DFT results

CsNbWO6 (space group Imma), +4.5% (100) biaxial strain by DFT (PBEsol) → cell volume per atom 16.8 Å3/atom
GaAs by GFN1-xTB (tight binding) → cell volume per atom 24.1 Å3/atom; vs experiment: volume = 22.59 Å³/atom (diffraction)
In2GeSiO7 (space group Cm) by MACE-MPA-0 (machine-learned potential) → cell volume per atom 12.9 Å3/atom
Ga2AlAs3 (space group Imm2) by GFN1-xTB (tight binding) → cell volume per atom 23.2 Å3/atom